DFT results

Compound & Symmetry & Case & Functional & Remark & Result & lab value \\
\hline
rhombohedral Zn$_5$Se$_2$Te$_3$ & R3m & (11$\bar{2}$0) face, 4.2 Å slab & DFT-PBEsol & - & ionization potential 5.51 eV & - \\
marcasite-type RuSb$_2$ & Pnnm & Fe$_{\mathrm{Ru}}$ defect, biaxial ε$_∥$ = -2.4% on (001), 12.5% Fe & DFT-PBE & - & lattice constant a 5.874 Å; lattice constant b 6.581 Å; lattice constant c 3.274 Å; mean distance from the doped site to its 6 nearest neighbours 2.567 Å; change in volume per atom 0.063 % & - \\
SiP & C2/m & sheet, 3 layers & DFT (LDA) & - & ionization potential 5.37 eV & - \\
AlBP$_2$ & - & two-dimensional crystal & DFT-PBEsol & - & mean in-plane Young's modulus of the sheet 82.29 N/m & - \\
B20 NiSi & P213 & - & DFT-PBEsol & - & lattice constant a 4.468 Å & - \\
monoclinic Ti$_2$GeO$_6$ & C2 & - & DFT-PBE & - & mean electronic relative permittivity 3.340; long-wavelength refractive index (mean over directions) 1.828 & - \\
In2GaAlN4 & R3m & - & PET-MAD-S 1.6 (machine-learned potential) & - & volume 13.2 Å³ per atom & - \\
hexagonal BN & P$\bar{6}$m2 & - & DFT-PBE & doubtful: it includes the strain energy of another functional's geometry & energy of formation -1.24 eV per atom & BN (hexagonal, P63/mmc): formation enthalpy -60.7 kcal/mol (298 K, combustion calorimetry) \\
rutile VO2 & P42/mnm & (100) surface, 9.1 Å film & DFT (LDA) & doubtful: it includes the strain energy of another functional's geometry & surface energy 0.97 J/m² & - \\
orthorhombic Y4SeSTe4 (100) surface & Imm2, No. 44 & film 8.9 angstroms in thickness & DFT-r2SCAN & - & electron affinity 3.47 eV & - \\
TaW & - & film, in (100) orientation,, thickness of about 11 Å, with substitution of the outermost Ta by Nb & DFT (LDA) & - & density of states within about 0.2 eV of the Fermi level 1.108 states/eV per atom & - \\
monoclinic Li$_5$Al$_4$ & C2/m & Pb$_{\mathrm{Al}}$ defect (next to 3 Al and 11 Li), sublattice concentration 1/32 & PET-MAD-S 1.6 (machine-learned potential) & - & substitution energy -0.12 eV & - \\
rutile GeO$_2$ & P4$_2$/mnm & - & DFT (LDA) & - & computed band gap 1.20 eV & band gap 4.68 eV (rutile, 10 K, optical absorption) \\
SnSi3Ge4 & P3m1 & neutral Si vacancy (site 1 of 6), 48-atom cell, from the pure elements & DFT-PBE & - & defect formation energy 2.28 eV & - \\
monoclinic HfTiS$_4$ & Pc & (010) face, 18.6 Å slab & DFT-r2SCAN & - & computed smallest direct gap 1.007 eV & - \\
orthorhombic ZrAs$_2$ & Pnma & - & DFT-r2SCAN & - & density of states within about 0.4 eV of the Fermi level 0.161 states/eV per atom & - \\
Cs4HFI2 & #65 & - & PBE0 & - & computed widest gap near the Fermi level 4.674 eV; computed gap between filled and empty levels 4.674 eV & - \\
trigonal CaMg$_2$Bi$_2$ & P$\bar{3}$m1 & - & DFT-PBEsol & - & volume 29.5 Å³ per atom & volume 29.57 Å³/atom (173 K, diffraction) \\
β-Sn3N4 & P63/m & - & PET-OMat-S (machine-learned potential) & - & volume 17.1 Å³ per atom & - \\
KNa2N9 & C2/m & - & PET-OMat-S (machine-learned potential) & - & bulk modulus 22 GPa & - \\
Zr2CN & P4/mmm & neutral Zr vacancy (next to 4 C and 2 N), 32-atom cell & DFT-PBEsol & - & density of states within about 0.4 eV of the Fermi level 0.239 states/eV per atom & - \\
orthorhombic GaAl$_4$Sb$_5$ & Imm2 & (100) face, 8.7 Å slab & PBE+D3 & - & computed smallest direct gap 0.766 eV & Al0.8Ga0.2Sb (alloy, F-43m): band gap 1.49 eV (300 K, cast ingot, p-type 8.6e17 to 2.8e18 cm-3, optical) \\
tetragonal TiVMnCo & P4mm & - & SevenNet-0 (machine-learned potential) & - & volume 12.4 Å³ per atom & - \\
W2CoNi & Pmmm & (110) surface, 4.3 Å film & MACE-MPA-0 (machine-learned potential) & - & surface energy 2.32 J/m² & - \\
orthorhombic SnSiO$_4$ & Cmmm & neutral V$_{\mathrm{O}}$ defect (4-fold site), +1.5% equibiaxial strain parallel to (010) ({110} of the underlying tetragonal lattice), 24-atom simulation cell, pure elements as reservoirs & MACE-MPA-0 (machine-learned potential) & - & defect formation energy 3.60 eV & - \\
TaIrSi & Pnma & Ni substituting for Ir, 1 in 8 & PET-OMat-S (machine-learned potential) & - & substitution energy 0.43 eV & - \\
cubic Ta$_2$MoCo & Fm$\bar{3}$m & (110) face, 6.7 Å slab & DFT-PBE & - & work function 4.60 eV & - \\
hexagonal Al$_2$GaB$_3$N$_3$P$_3$ & P$\bar{6}$2m & Pb$_{\mathrm{Al}}$ defect, sublattice concentration 1/6 & PBE+D3 & doubtful: it includes the strain energy of another functional's geometry & substitution energy 4.30 eV & - \\
monoclinic PbSnS$_2$ & C2/m & (100) face, 8.2 Å slab & DFT-HSE06 & - & electron affinity 3.35 eV & - \\
FeNiB2 & P21/m & (010) surface, 6.0 Å film & DFT-PBE & doubtful & density of states within about 0.2 eV of the Fermi level 0.505 states/eV per atom & - \\
orthorhombic Y$_3$Ru & Pnma & (010) face, 13.6 Å slab & DFT-HSE06 & - & computed band gap 0.00 eV & - \\
Pt3TeS3Se2 & Cm & neutral Se-on-S antisite (site 1 of 3), 27-atom cell & r²SCAN+rVV10 & doubtful & density of states within about 0.4 eV of the Fermi level 0.206 states/eV per atom & - \\